Computed values

- Ti2V2C3 [#12], selenium dissolved at low concentration: r2SCAN heat of solution of Se on C's site 1.69 eV, heat of solution of Se on C's site at saturation 3.75 eV, change of volume by one atom of Se on C's site 14.2 Å³
- CaAg5In [#62], (3 0 1) slab: r2SCAN work function 3.83 eV
- SrIn2O4 [Pnma], (001) surface: HSE06, as a correction to r2SCAN ionisation energy by HSE06 6.66 eV, electron affinity by HSE06 3.20 eV
- LiGd2S3 [#15]: r2SCAN+rVV10 (remark: 88% if the elements aren't told apart) share of the equilibrium shape on its main form of face 58 %
- GaS [#166]: HSE06+D3 net moment 0.00 μB/atom
- Hf3ZrO [C2/m]: r2SCAN net moment 0.00 μB/atom
- TiCuSi [#62], (2 1 0) slab: r2SCAN adsorption energy of H by r2SCAN -0.58 eV, adsorption energy of S by r2SCAN -2.18 eV, adsorption energy of H less that of S by r2SCAN 1.59 eV
- Zn4Te3Se [I-42m], (001) surface: r2SCAN+rVV10 surface energy 0.60 J/m2
- MnRuAs [#189], (10-11) slab: r2SCAN work function 4.34 eV
- inverse spinel CuGa2O4 [#74]: r2SCAN+U volume 10.2 Å³/atom
- TbAsO4 [#141]: r2SCAN volume 13.2 Å³/atom; vs lab value: volume = 13.24 Å³/atom (diffraction)
- TaMo5 [#12]: r2SCAN calculated band gap 0.00 eV
- BiInSe3 [#166]: HSE06 calculated least direct gap 0.88 eV
- La24ScIn7O48 [#8]: r2SCANh calculated band gap with spin-orbit coupling 4.19 eV, density 6.28 g/cm³, energy above competing phases 35 meV/atom
- NbB [P63/mmc]: r2SCAN density 7.03 g/cm³, cohesive energy 6.96 eV/atom, states at Fermi level 0.167 per eV per atom; vs lab value: NbB (δ, orthorhombic, Cmcm): density = 7.57 g/cm³ (theoretical density)
- Dy4TcGa12 [#229]: r2SCAN bulk modulus 90 GPa